DFT results

[PET-OMAD-S+D3(BJ) (machine-learned potential)] trigonal Ca2Al2Te5 [P-3m1], (0001)-plane biaxial strain: -1.6%: atomic volume = 29.8 Å3/atom
[HSE06] Li2AlGaSSe3 [P1]: atomic volume = 22.4 Å3/atom
[OFR2] L10 PtNi [P4/mmm]: atomic volume = 12.9 Å3/atom
[CHGNet 0.3.0 (machine-learned potential)] monoclinic Mo5Ni2 [C2/m], at 3 gigapascals (remark: doubtful: it relaxed to a cell whose proportions differ from the given one's by over 8%): atomic volume = 14.3 Å3/atom
[r2SCAN-L] CaMgAu4 [F-43m]: atomic volume = 20.6 Å3/atom
[PET-OMat-S (machine-learned potential)] LaSeF [P63/mmc], +1% biaxial strain in the (0001) plane: atomic volume = 21.7 Å3/atom
[PBEsol] trigonal Ga6NSb5 [P3m1]: atomic volume = 25.7 Å3/atom
[CHGNet 0.3.0+D3(BJ) (machine-learned potential)] monoclinic C2H4N4 [P2_1/c]: atomic volume = 10.1 Å3/atom [experiment: volume 10.23 Å³/atom (200 K, diffraction)]
[r2SCAN] orthorhombic LaRuSi2 [Cmcm]: atomic volume = 19.2 Å3/atom
[SevenNet-0 (machine-learned potential)] trigonal Ta4V5 [P-3m1]: atomic volume = 15.7 Å3/atom
[r2SCAN] tetragonal Rb2GeBr2I2 [I4/mmm], (001)-plane biaxial strain: -1%: atomic volume = 39.0 Å3/atom
[MACE-MPA-0 (machine-learned potential)] TiFe2Ga [Fm-3m], +0.75% biaxial strain in the (001) plane: atomic volume = 12.6 Å3/atom [experiment: unstrained TiFe2Ga (Fm-3m): volume 12.54 Å³/atom (diffraction)]
[PET-OMat-S (machine-learned potential)] monoclinic ordered K0.5Rb0.5CdIrCl6 [C2]: atomic volume = 30.1 Å3/atom
[PBEsol] orthorhombic Sr2SO [Pmma]: atomic volume = 21.3 Å3/atom
[MACE-MPA-0 (machine-learned potential)] In4N2PAs [P3m1]: atomic volume = 21.2 Å3/atom
[MACE-MPA-0 (machine-learned potential)] orthorhombic Pb5Sn2Te7 [Immm], Immm chemical order, 29% hetero-pairs: atomic volume = 34.7 Å3/atom
[r2SCAN] monoclinic Ti2HfMoC4 [C2/m], (001)-plane biaxial strain: +1.5%: atomic volume = 11.0 Å3/atom
[PBEsol] tetragonal Cr5B3 [I4/mcm], at 3 gigapascals: atomic volume = 8.8 Å3/atom [experiment: Cr5B3 (I4/mcm) at ambient pressure: volume 9.91 Å³/atom (diffraction)]
[PBEsol] orthorhombic Ca2Ga2O5 [Ima2], (001)-plane biaxial strain: +2%: atomic volume = 12.4 Å3/atom
[r2SCAN] HfSiO4 [I41/amd], +0.5% uniaxial strain along [001]: atomic volume = 10.7 Å3/atom [experiment: unstrained HfSiO4 (I41/amd): volume 10.73 Å³/atom (diffraction)]
[HSE06] tetragonal PtCd3 [I4/mmm]: atomic volume = 18.6 Å3/atom
[r2SCAN] orthorhombic ordered BeZnS0.5Te1.5 [Pmm2]: atomic volume = 23.2 Å3/atom
[PBEsol] rhombohedral CoAgSn6 [R-3]: atomic volume = 23.6 Å3/atom
[optB88-vdW] trigonal PbP [P-3m1]: atomic volume = 25.5 Å3/atom
[SG4] BaAg2Pd [Cmcm], -0.8% biaxial strain in the (100) plane: atomic volume = 23.6 Å3/atom
[SCAN+rVV10] monoclinic CuAl6 [C2/m], at 15 gigapascals: atomic volume = 13.4 Å3/atom
[r2SCAN+D3(BJ)] triclinic C4H5F3O3 [P-1], at 4.5 gigapascals: atomic volume = 8.0 Å3/atom [experiment: C4H5F3O3 (P-1) at ambient pressure: volume 9.98 Å³/atom (100 K, diffraction)]
[AM05] hexagonal Co3Ni [P6_3/mmc]: atomic volume = 10.3 Å3/atom
[r2SCAN+D3(BJ)-ATM] triclinic C7H10NO5P [P-1], at 2 gigapascals: atomic volume = 8.2 Å3/atom [experiment: C7H10NO5P (P-1) at ambient pressure: volume 9.23 Å³/atom (100 K, diffraction)]
[r2SCAN+D3(BJ)] hexagonal TiSe2 [P6_3mc], (0001)-plane biaxial strain: -1%: atomic volume = 21.9 Å3/atom [experiment: unstrained TiSe2 (P-3m1): volume 21.80 Å³/atom (diffraction)]
[PBEsol] bcc W (remark: doubtful): atomic volume = 15.7 Å3/atom [experiment: volume 15.85 Å³/atom (298 K, diffraction)]
[AM05] In3Al2P3As2 [Cm]: atomic volume = 24.7 Å3/atom